DFT results

When orthorhombic TiMo<sub>2</sub>Ga<sub>9</sub> intermetallic [Fmmm, no. 69] (lattice parameters set to TiMo<sub>2</sub>Al<sub>9</sub> values) is calculated with DFT (LDA), the density of states N(E) averaged over approximately E<sub>F</sub> ± 0.4 eV is 0.430 states/eV per atom.
We ran DFT (r2SCAN) on BaAu2O4 [I41/a] (+2.4% uniaxial strain along [001]) and found that its wavenumber of the lowest-lying optical phonon at the Brillouin zone centre (negative if imaginary) is 86.44 cm⁻¹, its average ε<sub>∞</sub> is 5.976 and its n<sub>avg</sub> (long-wavelength limit, mean over directions) is 2.445.
When trigonal KLi<sub>5</sub>Bi<sub>2</sub> intermetallic [P3m1, no. 156] is calculated with DFT (PBEsol), the bulk modulus B is 18 GPa.
When tetragonal Ti<sub>2</sub>Pt<sub>2</sub>Pd<sub>2</sub>InAl [P-4m2, no. 115] is calculated with DFT (PBEsol), the volume per atom is 15 Å^3/atom.
When cubic LiLuPtSn intermetallic [F-43m, no. 216] is calculated with MACE-MPA-0 (machine-learned potential) (remark: without LO-TO splitting), the highest phonon wavenumber at q = 0 (without LO–TO splitting) is 395 cm⁻¹.
When monoclinic MgLa<sub>2</sub>HfO<sub>6</sub> (magnesium lanthanum hafnium oxide) [C2/m, no. 12] is calculated with DFT (r2SCAN), the ρ is 7.305 g/cm³, the average nearest-neighbor distance is 2.124 angstrom, the lattice parameter a is 9.870 angstrom, the unit-cell parameter b is 5.673 angstrom, the c lattice constant is 5.705 angstrom and the lattice angle β of the conventional cell is 124.9 degrees.
We ran DFT (PBEsol) on tetragonal Y<sub>2</sub>SbAs [P4/mmm, no. 123] and found that its bulk modulus B is 73 GPa.
We ran DFT (PBEsol) on CaZn2Ga2N4 [Cm] and found that its wavenumber of the lowest-lying optical phonon at the Brillouin zone centre (negative if imaginary) is 97.17 cm⁻¹.
We ran DFT (PBEsol) on orthorhombic Ag<sub>4</sub>Cu intermetallic [Fmmm, no. 69] and found that its density of states N(E) averaged over approximately E<sub>F</sub> ± 0.4 eV is 0.266 states/eV per atom.
We ran HSE06+D3(BJ) on monoclinic HSbS<sub>2</sub> [C2/m, no. 12] (biaxially strained by +2.4% in the (010) plane, cell otherwise fixed) (remark: without LO-TO splitting) and found that its highest phonon wavenumber at q = 0 (without LO–TO splitting) is 2630 cm⁻¹.
We ran vdW-DF-C09 on orthorhombic Ru<sub>2</sub>ZnAl<sub>3</sub> intermetallic [Cmmm, no. 65] and found that its density of states N(E) averaged over approximately E<sub>F</sub> ± 0.2 eV is 0.356 states/eV per atom.
We ran MVS on RbO2Cl [Cmcm] (+1% biaxial strain in the (001) plane, other dimensions held) and found that its calculated E<sub>g</sub> (direct) is 3.562 eV.
When IrCu3Al2 [Cmmm] is calculated with vdW-DF3-opt2, the calculated band gap is 0.0 eV.
When monoclinic Si<sub>2</sub>C<sub>3</sub> [C2/m, no. 12] is calculated with vdW-DF3-opt2, the calculated band gap is 0.9 eV.
We ran r²SCAN+D3(BJ) on triclinic BiSbS<sub>2</sub>Br<sub>2</sub> [P-1, no. 2] and found that its ρ is 5.550 g/cm³, its average nearest-neighbor distance is 2.663 angstrom, its lattice parameter a is 6.370 angstrom, its unit-cell parameter b is 7.270 angstrom, its c lattice constant is 7.957 angstrom and its average distance from Sb to its 5 nearest neighbors is 2.771 angstrom.
When monoclinic MgSnF<sub>6</sub> (magnesium tin fluoride) [C2/m, no. 12] is calculated with hybrid DFT (HSE06), the calculated E<sub>g</sub> (direct) is 7.634 eV.
We ran HISS on tetragonal ZrTaSi (zirconium tantalum silicide) [P4/nmm, no. 129] (remark: doubtful) and found that its density of states N(E) averaged over approximately E<sub>F</sub> ± 0.2 eV is 0.286 states/eV per atom.
We ran r²SCAN+D3(BJ)-ATM on monoclinic Cu<sub>2</sub>Al<sub>2</sub>STe<sub>3</sub> [C2, no. 5] and found that its average ε<sub>∞</sub> is 8.070 and its n<sub>avg</sub> (long-wavelength limit, mean over directions) is 2.841.
We ran PET-OMat-S (machine-learned potential) on orthorhombic NbVPd<sub>8</sub> intermetallic [Cmmm, no. 65] and found that its bulk modulus B is 164 GPa.
We ran r²SCAN+rVV10 on GeSc4STe6 [P-3m1] and found that its volume per atom is 28 Å^3/atom.
We ran DFT (LDA) on Li2MgTiSe4 [I-4] and found that its calculated E<sub>g</sub> (direct) is 2.148 eV.
When orthorhombic AgAuCuVTe<sub>4</sub> [P222, no. 16] is calculated with DFT (r2SCAN), the formation enthalpy is -0.2 eV atom⁻¹.
When orthorhombic Rb<sub>3</sub>TaTe<sub>2</sub>Po<sub>2</sub> [Fmm2, no. 42] is calculated with WC, the formation enthalpy is -0.7 eV atom⁻¹.
We ran hybrid DFT (HSE06) on rhombohedral Ga<sub>4</sub>AlBN<sub>6</sub> [R3, no. 146] (P = 2 GPa) and found that its lattice parameter a is 5.297 angstrom, its c lattice constant is 14.88 angstrom, its ρ is 5.521 g/cm³, its average nearest-neighbor distance is 1.773 angstrom, its shortest Ga–X distance (X in the first shell) is 1.871 angstrom and its distance from Ga to its farthest first-shell neighbor is 1.979 angstrom.
We ran AM05 on tetragonal V<sub>2</sub>Ga intermetallic [I4/mmm, no. 139] and found that its formation enthalpy is -0.2 eV atom⁻¹.
When MgZnO2 [P-4m2] (-4.5% biaxial strain in the (001) plane, other dimensions held) is calculated with hybrid DFT (HSE06), the calculated band gap is 3.7 eV. As measured, Mg0.5Zn0.5O (alloy) has a band gap of 4.5 eV (film).
When monoclinic MgCuZn intermetallic [Pm, no. 6] is calculated with hybrid DFT (HSE06), the volume per atom is 15 Å^3/atom.
When Pb3Sn2S4Se [R3m] (+1.6% biaxial strain in the (0001) plane) is calculated with hybrid DFT (HSE06), the calculated E<sub>g</sub> (direct) is 0.412 eV.
We ran WC on monoclinic CdZn<sub>4</sub>O<sub>5</sub> (cadmium zinc oxide) [C2/m, no. 12] and found that its calculated E<sub>g</sub> (direct) is 0.733 eV.
When orthorhombic RbSr<sub>2</sub>TaO<sub>5</sub> (rubidium strontium tantalum oxide) [Immm, no. 71] is calculated with hybrid DFT (HSE06), the m<sub>e</sub>* is 1.33 m0.
When cubic Pt [Fm-3m, no. 225] (under uniaxial strain of +1% in the [111] direction) is calculated with r²SCAN+rVV10, the volume per atom is 15 Å^3/atom. When unstrained Pt (Fm-3m) is measured, the volume is 15.08 Å³/atom (diffraction).
When tetragonal Ba<sub>5</sub>Se<sub>4</sub>Te [I4/m, no. 87] (lattice parameters set to Sr<sub>5</sub>Se<sub>4</sub>Te values) is calculated with DFT (r2SCAN), the wavenumber of the lowest-lying optical phonon at the Brillouin zone centre (negative if imaginary) is 47.16 cm⁻¹.